{"compound": "Ca2Mn3O8", "space_group": "C2/m", "method": "CHGNet 0.3.0 (machine-learned potential)", "average volume per atom [Å³ per atom]": 12.1, "observed": "volume 11.53 Å³/atom (diffraction)"}